DFT results

Q: What does MACE-MPA-0 (machine-learned potential) give for NaLuTi₂O₆ (Amm2, orthorhombic)?
A: The cell volume per atom is 11.9 Å3/atom.

Task: estimate the LAK result for face-centered cubic Pt.
Answer: cell volume per atom 16.1 Å3/atom
When it is measured, the volume is 15.08 Å³/atom (diffraction).

Task: estimate the r2SCAN result for W₃Re₇ (P3m1, trigonal).
Answer: cell volume per atom 15.2 Å3/atom

Task: estimate the rSCAN result for GaP (R-3m, rhombohedral).
Answer: cell volume per atom 20.6 Å3/atom
Experiment gives GaP (F-43m) a volume of 20.24 Å³/atom (diffraction).

Q: What does r2SCAN give for Zn₃P₂ (Ia-3, cubic) (at 10 GPa)?
A: The cell volume per atom is 16.5 Å3/atom.
In experiments on Zn3P2 (P42/nmc) at ambient pressure, the volume is 18.59 Å³/atom (diffraction).

Task: estimate the PBE result for AgAl₃ (P-6m2, hexagonal).
Answer: cell volume per atom 16.8 Å3/atom

Task: estimate the PBE result for LaCo₂GeSi (I4mm, tetragonal) (-2.25% biaxial strain in the (110) plane).
Answer: cell volume per atom 16.3 Å3/atom

Task: estimate the PBE result for SnSi₅C₆ (Cm, monoclinic) (+0.75% uniaxial strain along [001]).
Answer: cell volume per atom 11.4 Å3/atom

Q: What does MACE-MPA-0 (machine-learned potential) give for SnGeSeTe (R3m, rhombohedral) (+3% uniaxial strain along [0001])?
A: The cell volume per atom is 29.0 Å3/atom.

Q: What does LDA give for AgAsO₃ (R3m, rhombohedral) (remark: doubtful: it relaxed to a cell whose proportions differ from the given one's by over 8%)?
A: The cell volume per atom is 10.3 Å3/atom.
Measurements on AgAsO3 (Pca21) find a volume of 13.57 Å³/atom (diffraction).

Q: What does CHGNet 0.3.0 (machine-learned potential) give for ZrTiSi₂ (Pmc2₁, orthorhombic)?
A: The cell volume per atom is 16.5 Å3/atom.

Q: What does MACE-MPA-0+D3(BJ) (machine-learned potential) give for ZrGeSi₄O₁₂ (C2, monoclinic)?
A: The cell volume per atom is 13.6 Å3/atom.

Q: What does PET-MAD-S 1.6 (machine-learned potential) give for YHf₂Zr (P-6m2, hexagonal) (at 1 GPa)?
A: The cell volume per atom is 24.3 Å3/atom.

Q: What does MEAM (force field) give for MnFeNi₆ (P4/mmm, tetragonal)?
A: The cell volume per atom is 11.3 Å3/atom.

Q: What does GFN1-xTB (tight binding) give for GeCSi6 (R3) (-3% biaxial strain in the (0001) plane)?
A: The cell volume per atom is 17.1 Å3/atom.

Task: estimate the PBE result for PdNi₃Ag₂Sn₂ (Pm, monoclinic) (-0.75% biaxial strain in the (010) plane).
Answer: cell volume per atom 15.5 Å3/atom

Task: estimate the PBEsol result for MoFeAl₆ (C2/m, monoclinic).
Answer: cell volume per atom 14.1 Å3/atom

Task: estimate the PBE result for WMoO6 (Pmm2) (at 5 GPa).
Answer: cell volume per atom 13.9 Å3/atom

Q: What does PBEsol give for GaAlNP (Pmc2₁, orthorhombic) (-0.75% biaxial strain in the (001) plane)?
A: The cell volume per atom is 14.9 Å3/atom.

Q: What does PBE+D3(BJ) give for AuCu₃O₈ (Amm2, orthorhombic) (at 8 GPa)?
A: The cell volume per atom is 9.8 Å3/atom.

Q: What does PBEsol give for Sb2S5 (C2/m)?
A: The cell volume per atom is 22.8 Å3/atom.

Q: What does PBEsol give for Zr₅Sn₃Se (P6₃/mcm, hexagonal) (-1.6% biaxial strain in the (0001) plane)?
A: The cell volume per atom is 20.6 Å3/atom.

Task: estimate the PET-MAD-S 1.6 (machine-learned potential) result for Cu₃SbTe₄ (R3m, rhombohedral) (at 1.5 GPa).
Answer: cell volume per atom 27.3 Å3/atom

Q: What does PBE give for MnSbSe₂I (C2/m, monoclinic) (spins alternating (001) planes)?
A: The cell volume per atom is 27.8 Å3/atom.
In the lab, MnSbSe2I (C2/m) shows a volume of 27.15 Å³/atom (153 K, diffraction).